Within r2SCANh, triclinic Bi<sub>8</sub>Ir<sub>7</sub>SiO<sub>32</sub> (#1) is found to have a volume of 12 Å³ per atom.
orthorhombic AgInSeS (#24) was studied in r2SCAN+rVV10, where its volume equals 26 Å³ per atom.
monoclinic Th<sub>2</sub>CI<sub>3</sub> (#12) was studied in r2SCAN+D4, where its volume equals 34 Å³ per atom.
monoclinic WSiO<sub>5</sub> (#15) was studied in HSE06, where its volume equals 13 Å³ per atom.
As measured, Li2AgIn (F-43m) has a volume of 17.74 Å³/atom (diffraction). Within r2SCAN, cubic Li<sub>2</sub>AgIn (#216) is found to have a volume of 18 Å³ per atom.
As measured, Sr2MnSi2O7 (P-421m) has a volume of 14.21 Å³/atom (293 K, diffraction). Sr2MnSi2O7 (P-421m) was studied in r2SCAN, where its volume equals 14 Å³ per atom.
Within r2SCAN+rVV10, orthorhombic NiGeSb (#61) is found to have a volume of 18 Å³ per atom.
In experiments on Ca5Ge3O11 (P-1), the volume is 13.60 Å³/atom (diffraction). Within r2SCAN, triclinic Ca<sub>5</sub>Ge<sub>3</sub>O<sub>11</sub> (#2) is found to have a volume of 14 Å³ per atom.
monoclinic Th<sub>2</sub>C<sub>2</sub>Te (#12) was studied in HSE06, where its volume equals 22 Å³ per atom.
orthorhombic CsCuZrS<sub>3</sub> (#63) was studied in r2SCAN+rVV10, where its volume equals 24 Å³ per atom.
Within r2SCAN, orthorhombic Mg<sub>2</sub>AgAl (#63) is found to have a volume of 19 Å³ per atom.
orthorhombic ZnGaPbBi<sub>3</sub> (#44) was studied in r2SCAN+rVV10, where its volume equals 34 Å³ per atom.
hexagonal DyMg<sub>2</sub>Cu<sub>9</sub> (#194) was studied in r2SCAN, where its volume equals 14 Å³ per atom.
orthorhombic La<sub>6</sub>GeSb<sub>2</sub> (#38) was studied in r2SCAN+rVV10, where its volume equals 32 Å³ per atom.
Within r2SCAN, monoclinic Y<sub>8</sub>C<sub>3</sub>O<sub>2</sub> (#12) is found to have a volume of 20 Å³ per atom.
Within optB86b-vdW, Ca4MgN (C2/m) is found to have a volume of 29 Å³ per atom.